Computed values

Q: What does DFT (PBEsol) give for FeCu8 in I4/mmm?
A: The density is 9.127 g/cm³, the mean distance to the nearest neighbour is 2.519 Å, the lattice constant a is 7.606 Å, the lattice constant c is 3.548 Å and the mean distance from the Cu site to its 12 nearest neighbours is 2.527 Å.

Q: What does N12 give for tetragonal SrAcFeO₄ in I4mm, No. 107 (spins parallel)?
A: The density of states within about 0.4 eV of the Fermi level is 0.403 states/eV per atom, the spin polarisation near the Fermi level is -37.82 % and the largest spin moment on one atom is 2.551 μB.

Task: estimate the DFT (PBEsol) result for triclinic Fr₅BrClI₃ in P1, No. 1 (P1 order with 40% unlike pairs) (remark: doubtful).
Answer: hole mass (harmonic mean over directions) 1.847 m_e

Task: estimate the MS-B86bl result for trigonal ordered Sn₁.₅Si₁.₅Pb in P3m1, No. 156 (at 4 GPa).
Answer: volume 28.7 Å³ per atom

Task: estimate the r2SCAN+D3(BJ) result for WReS2Te2 in Cm.
Answer: volume 21.6 Å³ per atom

Q: What does HSE06@PBE give for orthorhombic ordered GaP₀.₂As₀.₈ in Imm2, No. 44 (+1.5% biaxial strain in the (001) plane)?
A: The computed band gap is 1.23 eV.
Experimentally, unstrained GaP0.2As0.8 (alloy, F-43m) has a band gap of 1.62 eV (300 K).

Q: What does DFT (r2SCAN) give for Rh4Ni3 in Cm (at 2.5 GPa)?
A: The volume is 12.5 Å³ per atom.

Q: What does MS2 give for orthorhombic ScFeSi in Pnma, No. 62?
A: The density of states within about 0.4 eV of the Fermi level is 0.907 states/eV per atom.

Task: estimate the PET-OMat-S (machine-learned potential) result for tetragonal ScPt₅As in P4/mmm, No. 123 (on the lattice of YPt5As).
Answer: bulk modulus 140 GPa

Task: estimate the CHGNet 0.3.0+D3(BJ) (machine-learned potential) result for orthorhombic Sr₂Ca₂SiGe in Imma, No. 74 (+3% biaxial strain in the (001) plane).
Answer: volume 31.1 Å³ per atom

Task: estimate the GW (G0W0@r2SCAN) result for rock-salt KBr in Fm3̄m, No. 225.
Answer: computed band gap 7.36 eV
When it is measured, the band gap is 7.4 eV (rock salt, mostly low-temperature values).

Q: What does DFT (r2SCAN) give for monoclinic SnSc₂Se₂Te₂ in C2, No. 5 (Imm2 order)?
A: The lattice constant a is 8.283 Å, the lattice constant b is 11.58 Å, the lattice constant c is 5.788 Å, the density is 5.198 g/cm³ and the mean distance to the nearest neighbour is 2.753 Å.

Q: What does SCAN give for tetragonal BiFeO₃ in P4mm, No. 99 (+3% uniaxial strain along [100], other dimensions held)?
A: The largest spin moment on one atom is 3.957 μB.
In the lab, unstrained BiFeO3 (R3c) shows an ordered moment of 3.75 μB (for Fe).

Q: What does TASK give for hexagonal LaF₃ in P6₃/mmc, No. 194 (+2% uniaxial strain along [0001])?
A: The computed smallest direct gap is 7.628 eV.
As measured, unstrained LaF3 (P-3c1) has a band gap of 9.7 eV.

Task: estimate the DFT (PBEsol) result for monoclinic ordered Ga₀.₄Al₀.₆P in Cm, No. 8.
Answer: onset of strong absorption (10 per μm) 2.965 eV, reflectance at 589 nm 31.49 %, refractive index at 589 nm 3.558, extinction coefficient at 589 nm 0.008, refractive index at 193 nm 1.203 and extinction coefficient at 193 nm 2.771

Task: estimate the DFT (PBEsol) result for BiGa2AlN4 in I-4 (remark: doubtful: the cell is unstable against strain in DFT).
Answer: elastic constant C11 222.5 GPa, elastic constant C12 122.9 GPa, elastic constant C13 128.5 GPa, elastic constant C33 189.8 GPa and elastic constant C44 -1.68 GPa

Task: estimate the MS1 result for Ag12In3Bi in Im-3m (remark: doubtful: the k-mesh, or the interpolation on it, may be too coarse).
Answer: density of states within about 0.4 eV of the Fermi level 0.298 states/eV per atom

Task: estimate the DFT (LDA) result for monoclinic C₅FeS₅ in C2/c, No. 15.
Answer: computed smallest direct gap 1.977 eV

Task: estimate the CHGNet 0.3.0 (machine-learned potential) result for orthorhombic NiPd₄In in Cmmm, No. 65 (at 1.5 GPa).
Answer: volume 15.4 Å³ per atom

Q: What does optPBE-vdW give for beta-Ta₂N (+2.4% uniaxial strain along [1-100])?
A: The density of states within about 0.2 eV of the Fermi level is 0.374 states/eV per atom, the energy relative to the unstrained cell is 7.819 meV/atom and the uniaxial stress, positive in tension is 7.876 GPa.

Task: estimate the DFT (r2SCAN) result for monoclinic Y₅S₆ in C2/m, No. 12.
Answer: shortest distance from Y to its first shell of neighbours 2.734 Å and longest distance from Y to its first shell of neighbours 2.774 Å

Task: estimate the DFT (PBEsol) result for TaNbMo2 in Pmmm (-1% biaxial strain in the (010) plane).
Answer: computed band gap 0.00 eV

Q: What does MACE-MPA-0 (machine-learned potential) give for rhombohedral Sc₂Ge₃S₃Te₃ in R3m, No. 160 (remark: doubtful: it includes the strain energy of another functional's geometry)?
A: The energy of formation is -0.68 eV per atom.

Task: estimate the DFT (r2SCAN) result for orthorhombic Ta₅NbMo₆ in Immm, No. 71 (-4.5% biaxial strain in the (100) plane).
Answer: longest distance from Mo to its first shell of neighbours 2.846 Å and strain normal to the (100) plane 4.941 %

Task: estimate the TM result for orthorhombic Hg₃BeS₂Se₂ in Cmm2, No. 35.
Answer: onset of strong absorption (10 per μm) 1.928 eV, reflectance at 589 nm 34.00 %, refractive index at 589 nm 3.622, extinction coefficient at 589 nm 0.767, refractive index at 193 nm 2.167 and extinction coefficient at 193 nm 1.456

Q: What does DFT (r2SCAN) give for orthorhombic PbSiGe₂ in Amm2, No. 38 (+0.8% uniaxial strain along [100])?
A: The volume is 26.2 Å³ per atom.

Task: estimate the DFT (r2SCAN) result for rhombohedral LaHgSbS in R3̄m, No. 166.
Answer: density 7.018 g/cm³, mean distance to the nearest neighbour 2.845 Å, lattice constant a 4.750 Å, lattice constant c 35.84 Å and mean distance from the Hg site to its 4 nearest neighbours 2.926 Å

Q: What does PBEsol+D3 give for SbSeBr in P63mc?
A: The volume is 28.5 Å³ per atom.

Task: estimate the DFT (r2SCAN) result for rhombohedral Hg₂Zn₃STe₄ in R3m, No. 160.
Answer: density 6.449 g/cm³, mean distance to the nearest neighbour 2.600 Å, lattice constant a 4.353 Å, lattice constant c 53.65 Å and mean distance from the Hg site to its 4 nearest neighbours 2.788 Å

Q: What does WC give for orthorhombic Au₂Cu in Cmcm, No. 63 (remark: doubtful: it includes the strain energy of another functional's geometry)?
A: The energy of formation is -0.02 eV per atom.

Task: estimate the hybrid DFT (HSE06) result for Cs2Li4Ac2BiSb3 in Cm.
Answer: computed band gap 1.19 eV

Q: What does SCAN give for cubic Nb₁₅In in Pm3̄m, No. 221?
A: The density of states within about 0.4 eV of the Fermi level is 1.066 states/eV per atom.